Simulation summary

At the GGA-PBEsol level, hcp Cd in P63/mmc (-2.25% uniaxial strain along [11-20]) shows a bulk resistivity at room temperature of 7.8 micro-ohm cm. As measured, unstrained Cd (P63/mmc) has a resistivity of 6.67 μΩ cm (273 K). According to r²SCAN, LuY3Ag2 in P4/mmm has a bulk resistivity at room temperature of 44.4 micro-ohm cm. At the GGA-PBEsol level, hafnium indium carbide MAX phase (pressure: 8 GPa) shows a bulk resistivity at room temperature of 11.1 micro-ohm cm. When Hf2InC (P63/mmc) at ambient pressure is measured, the resistivity is 20 μΩ cm (polycrystal, 295 K). At the GGA-PBEsol level, tetragonal TiMoCu2Ge4 in P4mm, no. 99 (remark: doubtful) shows a bulk resistivity at room temperature of 92.1 micro-ohm cm. At the GGA-PBEsol level, In3NAsSb in P3m1 (-0.5% uniaxial strain along [1-100]) (remark: doubtful) shows a bulk resistivity at room temperature of 112.4 micro-ohm cm. At the GGA-PBEsol level, cubic K2TiTaO6 in Fm-3m, no. 225 shows a bulk resistivity at room temperature of 44.7 micro-ohm cm. At the r²SCAN level, TiWC in Cm shows a bulk resistivity at room temperature of 56.3 micro-ohm cm. At the r²SCAN level, tetragonal ZrTiCu2Si4 in P4mm, no. 99 shows a bulk resistivity at room temperature of 31.7 micro-ohm cm. At the r²SCAN level, cubic MgTiNi2 in Fm-3m, no. 225 (remark: doubtful: two programs disagree under PBEsol) shows a bulk resistivity at room temperature of 17.9 micro-ohm cm. At the r²SCAN level, orthorhombic TiNiSi2 in Pmn2_1, no. 31 shows a bulk resistivity at room temperature of 44.1 micro-ohm cm. According to GGA-PBEsol, Cu3Rh2Pt in P3m1 has a bulk resistivity at room temperature of 15.9 micro-ohm cm. According to GGA-PBEsol, trigonal Zr2Mo in P-3m1, no. 164 (at the lattice parameters of Ta2Mo) (remark: doubtful) has a bulk resistivity at room temperature of 65.0 micro-ohm cm.